First-principles data

With r2SCAN, we obtain for ZrTaNb4N6 [P-6m2] a unit-cell parameter a of 2.995 Å, a cell length c of 16.75 Å, a theoretical density of 9.290 g/cc and a ⟨d_NN⟩ of 2.208 Å.

Calculations on cubic Pb5Si3 [P-43m] with SOGGA yield an E_form of 0.49 eV atom⁻¹.

Experimentally, CuCrO2 (R-3m) at ambient pressure has an ordered moment of 2.8 μB (single crystal, for Cr, 5 K, neutron diffraction). Calculations on orthorhombic cuprous chromite (CuCrO2) [Cmcm] (under 1.5 GPa) with LDA yield a maximum site-projected spin moment of 2.820 Bohr magnetons.

With PBEsol, we obtain for orthorhombic ZnRh2Pt [Cmmm] a min. optical phonon freq. at Γ (imag. as negative) of 76.03 1/cm.

With r2SCAN, we obtain for tetragonal Tl2CuPSe2 [I-4m2] an E_form of -0.15 eV atom⁻¹.

With PBEsol+DMFT, we obtain for orthorhombic AgRhMoW [Pmmm] a largest long-lived d-shell local moment in the paramagnetic state of 0.197 Bohr magnetons, a largest instantaneous d-shell moment m_inst of 1.769 Bohr magnetons and a mass enhancement m*/m of 1.127.

Calculations on Mg2CoZn2Cu [C2/m] with r2SCAN yield a min. optical phonon freq. at Γ (imag. as negative) of 102.2 1/cm.

Calculations on cubic ZnIrFeTi [F-43m] with r2SCAN+rVV10 (remark: doubtful) yield a net magnetic moment μ of 0.41 μB/atom.

With HSE06+D3(BJ), we obtain for Ga4Se3S [P63mc] (-2.4% biaxial strain in the (0001) plane) a calculated band gap of 2.00 eV.

Calculations on trigonal SnPb2STe2 [P3m1] (under 6 GPa) with LAK yield an atomic volume of 29.8 A^3/atom.

With HSE06+D3, we obtain for trigonal ordered GaTe0.5S0.5 [P-3m1] (+4.5% shear deformation between [1-100] and [0001]) a calculated band gap of 1.50 eV.

Calculations on orthorhombic ordered CdS0.25Te0.75 [Pmm2] with PBEsol yield a direction-averaged hole mass m_h (harmonic mean) of 0.141 m0, an isotropic shear modulus μ (Hill approximation) of 14.74 GPa, a Young's modulus (Voigt–Reuss–Hill average) of 39.85 GPa, a Poisson's ratio (Hill) of 0.352 and a longitudinal wave velocity of the polycrystalline aggregate of 3.369 km s⁻¹.